Simulation summary

| Crystal | Space group | System | experiment | Functional | Result |
|---|---|---|---|---|---|
| lead(II) selenide (PbSe) | No. 87 | - | - | DFT (PBE) | magnetic moment per atom 0.0 μB/atom |
| Ni$_{4}$B$_{3}$ | No. 15 | - | volume 8.52 Å³/atom (diffraction) | DFT (PBE) | atomic volume 9 Å3/atom |
| thallium phosphide (TlP) | No. 14 | - | - | r2SCAN+rVV10 | bulk modulus B 26 GPa |
| Li$_{2}$Mg$_{2}$Mn$_{3}$As$_{4}$ | No. 121 | double counting: following, kelvin: 600 | - | PBEsol+DMFT at 600 K, paramagnetic | E$_{g}$ (DMFT, paramagnetic) 1.5 eV; largest persistent on-site moment along one axis in the paramagnetic DMFT solution 4.7 Bohr magnetons; largest single-axis instantaneous local moment from dynamical mean-field theory 4.74 Bohr magnetons |